Simulation summary

| formula | symmetry | method | volume [A^3/atom] | experimental value |
|---|---|---|---|---|
| CaTiO3 | R-3 | TM | 12.2 | CaTiO3 (Pnma): volume 11.18 Å³/atom (diffraction) |
| chalcopyrite copper indium ditelluride | - | LDA | 29.3 | volume 29.33 Å³/atom (diffraction) |
| Cu2TeI6 | R-3, rhombohedral | rVV10 | 35.7 | - |
| zirconium monosilicide | P21/m, monoclinic | r²SCAN+D3(BJ)+SOC | 17.4 | ZrSi (Cmcm): volume 17.49 Å³/atom (diffraction) |